Computed values

1. HfTi2CN2 (P3m1): PET-MAD-S 1.6 (machine-learned potential) bulk modulus B 245 GPa
2. hexagonal WC: PET-OMAD-S (machine-learned potential) bulk modulus B 369 GPa [experiment: bulk modulus = 397 GPa (powder, synchrotron XRD in a diamond anvil cell)]
3. 3C-GaP: DFT (PBEsol) bulk modulus B 85 GPa [experiment: bulk modulus = 88.7 GPa]
4. frohbergite (FeTe2): DFT (PBEsol) bulk modulus B 112 GPa
5. hcp Y, at 4 GPa: DFT (PBEsol) bulk modulus B 53 GPa [experiment: Y (hexagonal, P63/mmc) at ambient pressure: bulk modulus = 41.2 GPa]
6. Cu4ICl3 (P-43m, No. 215): DFT (PBE) bulk modulus B 45 GPa
7. B1 SrS: DFT (PBEsol) bulk modulus B 53 GPa [experiment: bulk modulus = 58 GPa]
8. Zr3TiN4 (Pm-3m): PET-OMAD-S (machine-learned potential) bulk modulus B 240 GPa
9. B3Sb2As (Imm2, No. 44): DFT (PBEsol) bulk modulus B 116 GPa
10. Na4MgZn3As4 (I-42m, No. 121): DFT-LDA bulk modulus B 45 GPa
11. B1 HfN: DFT (PBEsol) bulk modulus B 292 GPa [experiment: bulk modulus = 306 GPa (rock salt, from single-crystal elastic constants)]
12. KF (Fm-3m, No. 225): DFT (PBE) bulk modulus B 30 GPa [experiment: bulk modulus = 29.3 GPa (carobbiite, isothermal, static compression)]